DFT results

According to r2SCAN+rVV10, BaHfSe3 in P-1 has a density of 6.48 g/cm³, an energy above competing phases of 43 meV/atom and a cohesive energy of 5.30 eV/atom.

At the HSE06+D3 level, GaS2 in P-1 shows a net moment of 0.00 μB per atom.

According to r2SCAN, the (2 1 0) surface plane of InHo2Se in P4/nmm, #129 (remark: perhaps lowered by a distortion) has a surface energy of 0.74 J/m².

Experiment gives TlInS2 (C2/c) an electronic permittivity of 6.55 (in the basal plane, 300 K, Wemple-DiDomenico fit to the visible and near-infrared index). At the r2SCAN+rVV10 with independent particles and HSE06's gap level, thallium indium disulfide-III in P63/mmc, #194 (gap: HSE06, wavelength: 589, thickness: 500) shows a spread of the onset of absorption between polarisations of 0.12 eV, an absorption coefficient at 589 nm of 0.94 per μm, a limiting solar efficiency of a film 500 nm thick of 6.1 % and an electronic permittivity by independent particles of 8.68.

According to r2SCAN, Gd3B2N4 in Immm, #71 has a shear modulus of 102 GPa and a Young's modulus of 254 GPa.

According to r2SCAN, the (1 0 3) surface plane of Au4Cu3 in I4/mmm, #139 has a surface energy of 1.19 J/m².

At the r2SCAN+rVV10 level, Pb2Sb2Te5 in P-3m1, #164 shows a density of 7.13 g/cm³, an energy above competing phases of 10 meV/atom and a cohesive energy of 2.96 eV/atom.

According to r2SCAN, NdCu2Ga2 in I4/mmm has a volume of 17.7 Å³ per atom.

According to r2SCAN, the (210) surface of MnNiSi in Pnma has a surface energy of 1.81 J/m².

According to learned potential, on a structure that it relaxed and DFT didn't, the (1 0 0) surface plane of Rh2NdP in Cmcm, #63 has an adsorption energy of CO by a learned potential, on a structure that it relaxed and DFT didn't of -1.43 eV.

According to r2SCAN, InRu5Sc6 in Immm, #71 has an energy of formation of -0.60 eV per atom.

At the r2SCANh level, Sr3WO6 in P21/c shows a computed band gap of 4.37 eV.

At the r2SCAN level, the (2 0 1) surface plane of Bi5Pd6Ca3 in Pmmn, #59 shows a work function of 4.07 eV.

At the r2SCAN+rVV10 level, the (1 2 1) surface plane of ZnCd4Te5 in I-4, #82 shows a surface energy of 0.50 J/m².

According to HSE06, Ga4GeC4 in P63mc, #186 has a computed band gap of 1.52 eV.

At the PBEsol level, Ti15CrPb16O48 in Fm-3m, #225 shows a density of 8.40 g/cm³, an energy above competing phases of 22 meV/atom and a states at Fermi level of 0.11 per eV per atom.

According to r2SCAN, the (0001) surface plane of V2Nb2BaO11 in R-3m, #166 has an ionization potential of 5.60 eV.

At the RPBE level, the (0001) surface plane of C14 Ni3Nb2Si shows an adsorption energy of O by RPBE of -1.01 eV.

At the r2SCAN level, the (112) surface of Y4Ga2O in I4/mmm shows a surface energy of 1.10 J/m².

At the r2SCAN level, the (1 1 0) surface plane of Ru2SrBa3O9 in C2/c, #15 (remark: perhaps lowered by a distortion) shows a surface energy of 1.00 J/m².

Experimentally, Sc2Si2O7 (C2/m) has a volume of 11.47 Å³/atom (diffraction). At the r2SCAN level, Sc2Si2O7 (scandium disilicate) in P-1, #2 shows a volume of 11.7 Å³ per atom.

At the r2SCAN level, Ti3Ca2O8 in C2/m, #12 shows a depth of the self-trapped electron's level of 1.41 eV, an electron self-trapping energy of 0.53 eV and a depth of the level of an electron self-trapped on Ti of 1.41 eV.

At the the study of doping limits (r2SCAN, against HSE06's band edges) level, Mg2HgZnSe4 in I-42m shows a n-type doping limit below the conduction-band bottom of -0.14 eV and a p-type doping limit above the valence-band top of 0.21 eV.

At the HSE06 level, RhAu3Sr2Ba8O16 in Pmm2, #25 shows a computed band gap of 2.33 eV.

At the DD-r2SCANH with spin-orbit coupling level, LuCaNaF6 in Imm2, #44 shows a computed band gap of 12.42 eV.

At the r2SCAN level, the (1 1 0) surface plane of Pt4Fe5 in I4/mmm, #139 shows a work function of 4.75 eV.

According to r2SCAN+D4, niobium trisulfide-HP in P21/m, #11 has an elongation of the equilibrium shape of 2.14, a flatness of the equilibrium shape of 2.82, a share of the equilibrium shape on its main form of face of 55 %, a mean surface energy of the equilibrium shape of 0.32 J/m², a formation energy of a 5 nm particle of -0.906 eV per atom and a sphericity of the equilibrium shape of 0.66.

According to r2SCAN, Ag6SiO8Se in I41/amd, #141 has a net moment of 0.00 μB per atom.

According to an optimally tuned hybrid with spin-orbit coupling, Sr2ZnWO6 in P21/c has a computed band gap of 5.10 eV.

At the r2SCAN level, Nb as a dilute alloying solute in PdCo3 in P63/mmc, #194 shows a heat of solution of Nb of 0.02 eV, a heat of solution of Nb at saturation of 2.41 eV and a change of volume by one atom of Nb of 7.2 Å³.

According to r2SCAN, Ni6Sc3Ge2 in Im-3m, #229 has a density of 6.82 g/cm³, an energy above competing phases of 20 meV/atom, a cohesive energy of 4.94 eV/atom and a states at Fermi level of 0.53 per eV per atom.

At the r2SCAN level, the (0 2 -1) surface plane of CoFe9Tc3 in P1, #1 shows a surface energy of 2.60 J/m².